Calculated properties

Experiment gives CdP2 (Pna21) a volume of 23.07 Å³/atom (diffraction).
Q: What does LDA give for CdP2 [I4122]?
A: The V/N is 21.2 Å³/atom.

Q: What does r2SCAN give for cubic Ta<sub>3</sub>Cu [Pm-3n]?
A: The V/N is 16.6 Å³/atom.

Task: estimate the HSE06 result for tetragonal LaMnGa [P4/nmm] (remark: not the ground state; doubtful).
Answer: V/N 24.5 Å³/atom

Task: estimate the OFR2 result for rhombohedral NbAl<sub>2</sub>C<sub>2</sub> [R-3m].
Answer: V/N 11.8 Å³/atom

Q: What does PET-OMAD-S (machine-learned potential) give for rhombohedral Ga<sub>2</sub>Al<sub>3</sub>P<sub>2</sub>Sb<sub>3</sub> [R3m] (at 1.5 GPa)?
A: The V/N is 24.5 Å³/atom.

Q: What does CHGNet 0.3.0 (machine-learned potential) give for triclinic trizinc divanadate (Zn<sub>3</sub>V<sub>2</sub>O<sub>8</sub>) [P-1]?
A: The V/N is 13.2 Å³/atom.

In experiments on unstrained SiO2 (C2/c), the volume is 12.67 Å³/atom (298 K, diffraction).
Task: estimate the PBEsol result for moganite (silicon dioxide) [C2/c] (-1.5% biaxial strain in the (100) plane).
Answer: V/N 12.6 Å³/atom

Task: estimate the PBEsol result for Y2GaC [R-3m].
Answer: V/N 20.5 Å³/atom

Q: What does LDA give for tetragonal CdZnTe<sub>2</sub> [I-42d]?
A: The V/N is 30.3 Å³/atom.

Task: estimate the Stillinger-Weber (force field) result for hexagonal Hg<sub>3</sub>S<sub>2</sub>Te [P6<sub>3</sub>mc].
Answer: V/N 27.6 Å³/atom

Task: estimate the PET-OMat-S+D3(BJ) (machine-learned potential) result for orthorhombic BaAlGaSe<sub>4</sub> [Ama2] (-1.5% uniaxial strain along [001]).
Answer: V/N 28.3 Å³/atom

Task: estimate the PBEsol result for monoclinic GeSbF<sub>5</sub> [C2/c].
Answer: V/N 18.5 Å³/atom